Calculated properties

Al2PAs (P-4m2), -2% biaxial strain in the (110) plane | PET-MAD-S 1.6+D3(BJ) (machine-learned potential) | mean atomic volume: 20.9 Å^3/atom
SrPdF6 (Fm-3m) | SevenNet-0 (machine-learned potential) | mean atomic volume: 20.6 Å^3/atom
La4Lu2O9 (P-3m1) | r²SCAN | mean atomic volume: 15.2 Å^3/atom
rock-salt gallium monotelluride | PBEsol | mean atomic volume: 24.4 Å^3/atom; vs expt.: GaTe (C2/m): volume 29.94 Å³/atom (diffraction)
KPN2 (Fd-3m) | HSE06 | mean atomic volume: 12.7 Å^3/atom
Na2WO4 (sodium wolframate) (I-42m) | PBEsol | mean atomic volume: 19.0 Å^3/atom; vs expt.: Na2WO4 (Fd-3m): volume 13.59 Å³/atom (298 K, diffraction)
HfZrTiSe6 (P312), under 1 GPa pressure | BEEF-vdW | mean atomic volume: 24.7 Å^3/atom
MoPd2Au2 (P-3m1) | r²SCAN | mean atomic volume: 16.1 Å^3/atom